Crystal; Space group; System; Theory; Remark; Result; lab value
MgFeClBr3; -; 2D slab, +4% uniaxial strain in its plane, at right angles to a shortest lattice vector; HSEsol; -; magnetic moment per atom 0.67 μB/atom; -
silver(II) fluoride; -; 2D slab; PBEsol; -; work function Φ 6.94 eV; -
AuHg; P6_3/mmc; -; PBE; -; bulk modulus B_0 63 GPa; -
MnFe2Co; R-3m; -; MACE-MPA-0 (machine-learned potential); -; bulk modulus B_0 136 GPa; -
benitoite (BaTiSi3O9); -; -1% biaxial strain in the (10-10) plane; PET-OMat-S (machine-learned potential); -; mean atomic volume 13.7 Å^3/atom; unstrained BaTiSi3O9 (P-6c2): volume 13.31 Å³/atom (diffraction)
HgCdSe2; P3m1; -; Stillinger-Weber (force field); -; bulk modulus B_0 53 GPa; -
trititanium pentoxide; C2/m; -0.5% biaxial strain in the (100) plane; GFN1-xTB (tight binding); -; "density of states within about 0.4 eV of the Fermi energy 0.852 states/eV per atom; strain energy per atom 0.113 meV per atom; direction-averaged in-plane stress σ_ip (positive for tension) -1.115 GPa"; -
BiSbTe3; -; 2D slab, +0.5% biaxial strain in its plane; HSE06@PBE; doubtful; electron affinity χ 4.20 eV; -
CdGa2SiO6; P-6m2; -; SevenNet-l3i5 (machine-learned potential); without LO-TO splitting; highest phonon wavenumber at q = 0 (without LO–TO splitting) 966 cm⁻¹; -
Ba3HfTi2O9; Amm2; -; MACE-MPA-0 (machine-learned potential); -; mean atomic volume 13.9 Å^3/atom; -
Sc2Ge2O5; P-3m1; -; r2SCAN+rVV10; -; computed E_g^dir 1.085 eV; -
WMoSi4; P2; -; PBEsol; -; "d_min(Si–first shell) 2.550 Å; longest Si–X distance (X = first-shell neighbor) 2.672 Å"; -
β-Ga2O3; C2/m; +2% uniaxial strain along [010]; LDA; -; computed E_gap 1.80 eV; unstrained Ga2O3 (C2/m): band gap 4.9 eV (bulk)
VTaSi2; Pmmm; -; r2SCAN; -; mean atomic volume 14.2 Å^3/atom; -
cadmium metastannate; C2/m; +1% biaxial strain in the (010) plane; PBEsol; -; "unit cell dimension a 14.07 Å; b lattice parameter 3.269 Å; c-axis lattice parameter 6.380 Å; crystal density 6.548 g cm⁻³; mean distance to the closest neighbouring atom 2.057 Å; d_min(Sn–first shell) 1.974 Å"; unstrained CdSnO3 (perovskite type, Pnma): density 7.615 g/cm³ (X-ray cell volume)
SrCaHfRuO6; F-43m; -; PBE; doubtful; maximum local spin moment 1.403 Bohr magnetons; -
Al2NP; P3m1; -; AM05; -; bulk modulus B_0 116 GPa; -
AuAg3; Cmmm; -; LDA; -; "unit cell dimension a 5.684 Å; b lattice parameter 8.025 Å; c-axis lattice parameter 2.842 Å; crystal density 13.33 g cm⁻³; mean distance to the closest neighbouring atom 2.840 Å; d_min(Au–first shell) 2.840 Å"; -
cubic perovskite PbSnO3; Pm-3m; at 9 GPa; PET-OMat-S (machine-learned potential); -; mean atomic volume 13.3 Å^3/atom; PbSnO3 (Fd-3m) at ambient pressure: volume 15.39 Å³/atom (diffraction)
orthorhombic OsB2; Pmmn; -; PET-OMat-S (machine-learned potential); -; formation energy per atom -0.20 eV atom⁻¹; -
MoWB8; C2/m; +1.2% uniaxial strain along [001]; PBEsol; -; "unit cell dimension a 7.581 Å; b lattice parameter 2.943 Å; c-axis lattice parameter 7.690 Å; crystal density 7.171 g cm⁻³; mean distance to the closest neighbouring atom 1.872 Å; d_min(B–first shell) 1.787 Å"; -
cubic BaF2; Fm-3m; -; PET-OMat-S (machine-learned potential); -; mean atomic volume 20.7 Å^3/atom; volume 19.86 Å³/atom (diffraction)
β1-NiZn; -; -2.4% biaxial strain in the (001) plane; PET-OMAD-S (machine-learned potential); -; "strain energy per atom 5.749 meV per atom; direction-averaged in-plane stress σ_ip (positive for tension) -3.251 GPa"; -
Ag4SrCS; P-6m2; -; SevenNet-l3i5 (machine-learned potential); -; softest optical mode frequency at q = 0 (negative if unstable) -113.6 cm⁻¹; -
LuNi5; P6/mmm; +2% uniaxial strain along [1-100]; PBE; -; "unit cell dimension a 4.904 Å; c-axis lattice parameter 3.942 Å; crystal density 9.607 g cm⁻³; mean distance to the closest neighbouring atom 2.478 Å; d_min(Lu–first shell) 2.797 Å; longest Lu–X distance (X = first-shell neighbor) 3.146 Å"; unstrained LuNi5 (P6/mmm): a = 4.832 Å
Be3In; P-6m2; -; PBEsol; doubtful: the cell is unstable against strain in DFT; "C11 62.52 GPa; C12 144.2 GPa; C13 48.40 GPa; C33 127.8 GPa; C44 -88.07 GPa"; -
Co3RuSi4; R3; -; PBEsol; -; formation energy per atom -0.68 eV atom⁻¹; -
Co2PtCu; Cm; -; PBEsol; -; magnetic moment per atom 0.91 μB/atom; -
LuZnTlC2; P-4m2; -; SevenNet-0 (machine-learned potential); -; "arithmetic mean of the Voigt and Reuss shear moduli 34.04 GPa; modulus of elasticity (Hill average) 89.75 GPa; C11 140.0 GPa; C12 75.92 GPa; C13 49.74 GPa; C33 118.7 GPa"; -
RhCo; Imma; -; MACE-MPA-0 (machine-learned potential); -; bulk modulus B_0 222 GPa; -
WMoSe4; -; sheet, on the lattice of WMoS4; PBE; -; CBM effective mass 0.61 mₑ; -
Ga5PAs4; R3m; -0.5% biaxial strain in the (0001) plane; PBE; -; mean atomic volume 23.0 Å^3/atom; -